DFT results

We ran HSE06 hybrid DFT on a neutral tin interstitial (Sn$_\text{i}$) in Ge$_2$O$_7$SnZr [C2] (cell size N$_{atoms}$ = 33) and found that its theoretical width of the largest electronic gap close to E$_F$ is 2.421 eV and its theoretical HOMO-LUMO energy gap ΔE$_{HL}$ is 2.421 eV. We ran HISS on Ce substituting for Ca in Ca2Al2O5 [Ima2] (1 in 8) (remark: doubtful) and found that its theoretical width of the largest electronic gap close to E$_F$ is 2.748 eV. When the neutral lithium vacancy (VLi) in H$_6$LiNaSi [P312] (cell size N$_{atoms}$ = 72) is calculated with MS2, the theoretical width of the largest electronic gap close to E$_F$ is 2.666 eV and the theoretical HOMO-LUMO energy gap ΔE$_{HL}$ is 0.000 eV. We ran DFT (PBEsol) on Ba$_2$SiTe$_4$ [P2$_1$/m] and found that its theoretical width of the largest electronic gap close to E$_F$ is 0.880 eV and its theoretical HOMO-LUMO energy gap ΔE$_{HL}$ is 0.880 eV. When BaMg2S3 [Immm] is calculated with GW (G0W0@r2SCAN), the theoretical width of the largest electronic gap close to E$_F$ is 3.442 eV and the theoretical HOMO-LUMO energy gap ΔE$_{HL}$ is 3.442 eV. When neutral interstitial oxygen (O$_\text{i}$) in Ag$_2$BaF$_8$ [I422] (cell size N$_{atoms}$ = 33) is calculated with optB86b-vdW, the theoretical width of the largest electronic gap close to E$_F$ is 1.132 eV and the theoretical HOMO-LUMO energy gap ΔE$_{HL}$ is 1.132 eV. When substitutional lanthanum on the yttrium site (LaY) (9-fold site) in I$_3$Y$_2$ [C2/m] (1 out of 12) is calculated with TASK, the theoretical width of the largest electronic gap close to E$_F$ is 1.052 eV and the theoretical HOMO-LUMO energy gap ΔE$_{HL}$ is 1.052 eV. When substitutional nitrogen on the carbon site (NC) in AlCOY [R$\bar{3}$m] (1 out of 8) is calculated with r2SCAN meta-GGA, the theoretical width of the largest electronic gap close to E$_F$ is 0.742 eV and the theoretical HOMO-LUMO energy gap ΔE$_{HL}$ is 0.000 eV. When Al0.75Ga0.25N (alloy, wurtzite, P63mc) is measured, the band gap is 5.25 eV (film, 300 K, deep-UV photoluminescence). We ran DFT (PBEsol) on Ge substituting for Ga in GaAl3N4 [Cc] (1 in 4) and found that its theoretical width of the largest electronic gap close to E$_F$ is 3.028 eV and its theoretical HOMO-LUMO energy gap ΔE$_{HL}$ is 0.000 eV. Measurements on InSb (F-43m) find a band gap of 0.17 eV (298 K). We ran HSE06 hybrid DFT on zinc-blende InSb [F-43m] and found that its theoretical width of the largest electronic gap close to E$_F$ is 0.398 eV and its theoretical HOMO-LUMO energy gap ΔE$_{HL}$ is 0.398 eV. When AlCaF$_6$In [P312] is calculated with DD-PBE0, the theoretical width of the largest electronic gap close to E$_F$ is 7.286 eV and the theoretical HOMO-LUMO energy gap ΔE$_{HL}$ is 7.286 eV. When substitutional hafnium on the indium site (HfIn) (site 2 of 2) in As$_3$GaIn$_2$ [R3] (1 out of 8) is calculated with r2SCAN+D3(BJ)-ATM+SOC, the theoretical width of the largest electronic gap close to E$_F$ is 0.443 eV and the theoretical HOMO-LUMO energy gap ΔE$_{HL}$ is 0.000 eV. We ran HSE06 hybrid DFT on a neutral P vacancy (site 1 of 3) in In6P5As [Pmm2] (24-atom cell) and found that its theoretical width of the largest electronic gap close to E$_F$ is 0.371 eV and its theoretical HOMO-LUMO energy gap ΔE$_{HL}$ is 0.000 eV. When substitutional chlorine on the oxygen site (ClO) (next to 2 Cd, 2 Mg and 2 Zn) in ordered Mg$_{0.25}$Cd$_{0.25}$Zn$_{0.5}$O [Cmmm] (1 out of 16) is calculated with HSE06 hybrid DFT, the theoretical width of the largest electronic gap close to E$_F$ is 2.057 eV and the theoretical HOMO-LUMO energy gap ΔE$_{HL}$ is 0.000 eV. When undoped Sb2Te3 (R-3m) is measured, the band gap is 0.3 eV (300 K). When substitutional boron on the antimony site (BSb) in tellurantimony (antimony(III) telluride) (1 out of 14) is calculated with rVV10, the theoretical width of the largest electronic gap close to E$_F$ is 0.403 eV and the theoretical HOMO-LUMO energy gap ΔE$_{HL}$ is 0.403 eV. When hexagonal barium nickelate (BaNiO₃) [P6₃mc] is calculated with HSE06 hybrid DFT, the theoretical width of the largest electronic gap close to E$_F$ is 3.110 eV and the theoretical HOMO-LUMO energy gap ΔE$_{HL}$ is 3.110 eV. We ran HSE06 hybrid DFT on the neutral aluminum vacancy (VAl) (site 1 of 8) in ordered AlP$_{0.125}$As$_{0.625}$Sb$_{0.25}$ [Cm] (cell size N$_{atoms}$ = 32) (remark: doubtful: the moment doesn't fit the electron count, so bands are partly filled on this k-mesh) and found that its theoretical width of the largest electronic gap close to E$_F$ is 0.780 eV, its theoretical HOMO-LUMO energy gap ΔE$_{HL}$ is 0.000 eV, its net spin magnetic moment per cell is 1.5 μB and its maximum local spin moment is 0.235 μB. We ran DFT (PBEsol) on substitutional mercury on the cadmium site (HgCd) (site 4 of 5) in Cd$_5$MgS$_2$Te$_4$ [P1] (1 out of 10) and found that its theoretical width of the largest electronic gap close to E$_F$ is 0.285 eV and its theoretical HOMO-LUMO energy gap ΔE$_{HL}$ is 0.285 eV. We ran r2SCAN meta-GGA on the neutral tellurium vacancy (VTe) (site 6 of 6) in CdHgTe$_3$Zn [P3m1] (cell size N$_{atoms}$ = 36) and found that its theoretical width of the largest electronic gap close to E$_F$ is 0.448 eV and its theoretical HOMO-LUMO energy gap ΔE$_{HL}$ is 0.448 eV. When vacancy-ordered double perovskite rubidium hexabromotitanate(IV) is calculated with HSE06 hybrid DFT, the theoretical width of the largest electronic gap close to E$_F$ is 2.629 eV and the theoretical HOMO-LUMO energy gap ΔE$_{HL}$ is 2.629 eV. Experiment gives undoped AlAgS2 (I-42d) a band gap of 3.19 eV (single crystal, 300 K, thermoreflectance). When a Bi-for-Al substitution in AlAgS<sub>2</sub> [P3m1] (1 in 9) is calculated with HSE06 hybrid DFT, the theoretical width of the largest electronic gap close to E$_F$ is 2.218 eV and the theoretical HOMO-LUMO energy gap ΔE$_{HL}$ is 2.218 eV. When K substituting for Na in NaGaCl4 [P212121] (1 in 4) is calculated with HSE06 hybrid DFT, the theoretical width of the largest electronic gap close to E$_F$ is 5.954 eV and the theoretical HOMO-LUMO energy gap ΔE$_{HL}$ is 5.954 eV. We ran HSE06 hybrid DFT on the neutral phosphorus vacancy (VP) (site 5 of 5) in ordered In$_{0.2}$Ga$_{0.8}$P [R3m] (cell size N$_{atoms}$ = 30) and found that its theoretical width of the largest electronic gap close to E$_F$ is 0.204 eV and its theoretical HOMO-LUMO energy gap ΔE$_{HL}$ is 0.000 eV. Experimentally, TiO2 (phase not stated) has a band gap of 3.0 eV (298 K). When ramsdellite titania is calculated with DFT-LDA, the theoretical width of the largest electronic gap close to E$_F$ is 2.490 eV and the theoretical HOMO-LUMO energy gap ΔE$_{HL}$ is 2.490 eV. In the lab, Lu2Si2O7 (C2/m) shows an optical gap of 7.15 eV (10 K, exciton peak in synchrotron VUV luminescence excitation). When Lu2Si2O7 [P21/m] is calculated with HSE06 hybrid DFT, the theoretical width of the largest electronic gap close to E$_F$ is 6.840 eV and the theoretical HOMO-LUMO energy gap ΔE$_{HL}$ is 6.840 eV. We ran HSE06 hybrid DFT on substitutional strontium on the calcium site (SrCa) in okayamalite (B$_2$Ca$_2$O$_7$Si) (1 out of 8) and found that its theoretical width of the largest electronic gap close to E$_F$ is 7.510 eV and its theoretical HOMO-LUMO energy gap ΔE$_{HL}$ is 7.510 eV. We ran HISS on a neutral Al vacancy (site 1 of 3) in Sc4Al3N7 [Cm] (42-atom cell) (remark: doubtful: the moment doesn't fit the electron count, so bands are partly filled on this k-mesh) and found that its theoretical width of the largest electronic gap close to E$_F$ is 1.166 eV, its theoretical HOMO-LUMO energy gap ΔE$_{HL}$ is 0.000 eV, its net spin magnetic moment per cell is 2 μB and its maximum local spin moment is 0.593 μB. We ran B3LYP on neutral silicon on the hafnium site (SiHf) (site 3 of 4) in C$_2$HfSi [P3m1] (cell size N$_{atoms}$ = 48) and found that its theoretical width of the largest electronic gap close to E$_F$ is 2.115 eV and its theoretical HOMO-LUMO energy gap ΔE$_{HL}$ is 2.115 eV. We ran r2SCAN meta-GGA on AlB2PAs2 [Imm2] and found that its theoretical width of the largest electronic gap close to E$_F$ is 0.955 eV and its theoretical HOMO-LUMO energy gap ΔE$_{HL}$ is 0.955 eV. When substitutional copper on the nickel site (CuNi) in NbNi$_3$Se$_4$ [P$\bar{4}$3m] (1 out of 12) is calculated with HSE06 hybrid DFT, the theoretical width of the largest electronic gap close to E$_F$ is 1.392 eV, the theoretical HOMO-LUMO energy gap ΔE$_{HL}$ is 1.392 eV, the net spin magnetic moment per cell is 11 μB and the maximum local spin moment is 0.975 μB. When neutral interstitial fluorine (F$_\text{i}$) in ordered Hg$_{0.25}$Zn$_{0.75}$Te [Pmm2] (cell size N$_{atoms}$ = 32) is calculated with SOGGA, the theoretical width of the largest electronic gap close to E$_F$ is 0.604 eV and the theoretical HOMO-LUMO energy gap ΔE$_{HL}$ is 0.000 eV. We ran HSE06 hybrid DFT on the neutral sulfur vacancy (VS) (3-fold site) in ordered In$_{0.5}$Al$_{0.5}$S [Pnma] (cell size N$_{atoms}$ = 32) and found that its theoretical width of the largest electronic gap close to E$_F$ is 0.886 eV and its theoretical HOMO-LUMO energy gap ΔE$_{HL}$ is 0.886 eV.